| compound | symmetry | case | method | volume [Å³/atom] | experiment |
|---|---|---|---|---|---|
| B2 ZrRu | - | - | PET-OMat-S (machine-learned potential) | 17.5 | volume 17.16 Å³/atom (diffraction) |
| IrSF | P3m1 | at 4 GPa | vdW-DF-C09 | 14.0 | - |